First-principles data

Cu2PbO2 [C2/c, monoclinic]; revPBE+D3(BJ) (remark: doubtful); hole effective mass (harmonic mean over directions) 1.758 m_e
NbZrN2 [P-6m2, hexagonal]; WC; DOS near E_F (about ±0.2 eV) 0.376 states/eV per atom; average v_F 4.332 10⁵ m/s
NbMo2ReS8 [P3m1, trigonal], biaxially strained by +3% in the (0001) plane; rev-vdW-DF2; magnetization M 0.02 μ_B/atom
InGaAl3P5 [Imm2, orthorhombic], biaxially strained by -1.2% in the (010) plane; PBE+D4; m_e* 0.37 m_e
rock-salt VN [Fm-3m, cubic]; PET-OMat-S (machine-learned potential); longitudinal wave velocity of the polycrystalline aggregate 8.843 km/s; aggregate shear-wave velocity V_S 4.909 km/s; elastic-constant Debye temperature T_D 789.1 K [measured: Debye temperature 420 K (B1, calorimetric, computed per mole of metal atoms, not per mole of all atoms, low-temperature specific heat)]
TiN [Fm-3m, cubic], at the lattice parameters of HfN; SevenNet-0 (machine-learned potential); Hill-averaged shear modulus G_H 62.72 GPa; Hill-averaged Young's modulus 156.0 GPa; elastic stiffness coefficient c11 162.8 GPa; elastic stiffness coefficient c12 70.83 GPa; elastic stiffness coefficient c44 77.18 GPa; Poisson's ratio (Voigt–Reuss–Hill average) 0.244 [measured: unstrained TiN (Fm-3m): shear modulus 173 GPa (Brillouin scattering), Young's modulus 440 GPa, Poisson's ratio 0.25; unstrained TiN (cubic, Fm-3m): C11 625 GPa, C12 165 GPa, C44 163 GPa]
PtCu5Al6 [Pmmm, orthorhombic]; r2SCAN+SOC; DOS near E_F (about ±0.4 eV) 0.213 states/eV per atom
AuCu3-type YSn3 [Pm-3m, cubic]; optB88-vdW; Poisson's ratio (Voigt–Reuss–Hill average) 0.375; longitudinal wave velocity of the polycrystalline aggregate 3.367 km/s; aggregate shear-wave velocity V_S 1.506 km/s; elastic-constant Debye temperature T_D 170.0 K [measured: Debye temperature 210 K (calorimetric)]
Sn2HfRuO6 [P4/mmm, tetragonal]; r2SCAN; computed E_gap 0.00 eV
LaLuSi2O7 [C2, monoclinic], applied [100]–[010] shear of +4.5%; PBE (remark: doubtful); hole effective mass (harmonic mean over directions) 1.964 m_e
CdHgTe2 [P-4m2]; PBEsol; volume per atom 34.6 A^3/atom
BaAlGeH [P3m1, trigonal]; PET-MAD-S 1.6 (machine-learned potential); min. optical phonon freq. at Γ (imag. as negative) 112.6 cm⁻¹